Simulation summary

ordered Ta0.5Nb0.5WS4 [Pmm2], +3% biaxial strain parallel to (010) | DFT-LDA (remark: doubtful) | density of states within about 0.4 eV of the Fermi level: 0.406 states/eV per atom
TaNbMoP3 [Amm2], +1% uniaxial strain along [100] | r2SCAN meta-GGA | density of states within about 0.4 eV of the Fermi level: 0.349 states/eV per atom | energy relative to the unstrained cell: 1.576 meV/atom | uniaxial stress, positive in tension: 3.184 GPa
ReMo3S8 [Imm2], uniaxial [100] strain of +1.2% | PBE+D3(BJ) | density of states within about 0.4 eV of the Fermi level: 0.253 states/eV per atom | energy relative to the unstrained cell: 1.215 meV/atom | uniaxial stress, positive in tension: 1.910 GPa
L12 MnPt3 [Pm-3m], opposite spins on successive (111) layers | DFT (PBEsol) | density of states within about 0.4 eV of the Fermi level: 1.020 states/eV per atom | largest spin moment on one atom: 3.774 μB; vs measured: MnPt3 (Cu3Au type, Pm-3m): ordered moment 3.6 μB (for Mn, 77 K, atomically ordered)
Fe2ZnS4 [Fd-3m] | DFT (PBEsol) (remark: doubtful) | density of states within about 0.4 eV of the Fermi level: 0.785 states/eV per atom | spin polarisation near the Fermi level: -78.45 %
NiCoVSi3 [R3m], uniaxial [0001] strain of +1.2% | DFT-LDA | density of states within about 0.4 eV of the Fermi level: 0.560 states/eV per atom
NbVO4 [Pmma] | DFT (PBE) | density of states within about 0.4 eV of the Fermi level: 0.412 states/eV per atom | spin polarisation near the Fermi level: 51.18 % | shear modulus (Hill average): 26.67 GPa | Young's modulus (Hill average): 74.28 GPa | largest spin moment on one atom: 1.079 μB
high-temperature trivanadium pentoxide [C2/c] | DFT (PBEsol) | density of states within about 0.4 eV of the Fermi level: 0.639 states/eV per atom | spin polarisation near the Fermi level: 79.77 % | largest spin moment on one atom: 1.667 μB; vs measured: V3O5 (P2/c): ordered moment 1.28 μB (for V, the largest among four V sites, at 1.5 K, by neutron diffraction, on a powder)
Co7Mo3Nb2Al [R3m] | DFT (PBEsol) | density of states within about 0.4 eV of the Fermi level: 1.182 states/eV per atom | spin polarisation near the Fermi level: -2.71 % | largest spin moment on one atom: 0.606 μB
HfMoTi [Pnma], at 10 GPa | DFT-LDA | density of states within about 0.4 eV of the Fermi level: 1.016 states/eV per atom
manganese diboride [P6/mmm], under 20 GPa | DFT (PBEsol) | density of states within about 0.4 eV of the Fermi level: 0.286 states/eV per atom | largest spin moment on one atom: 1.959 μB; vs measured: MnB2 (P6/mmm) at ambient pressure: ordered moment 2.6 μB (powder, for Mn, neutron diffraction)
ordered Si1.5Ge0.5C [Pmm2], +0.8% biaxial strain parallel to (010) | DFT (PBEsol) | density of states within about 0.4 eV of the Fermi level: 0.143 states/eV per atom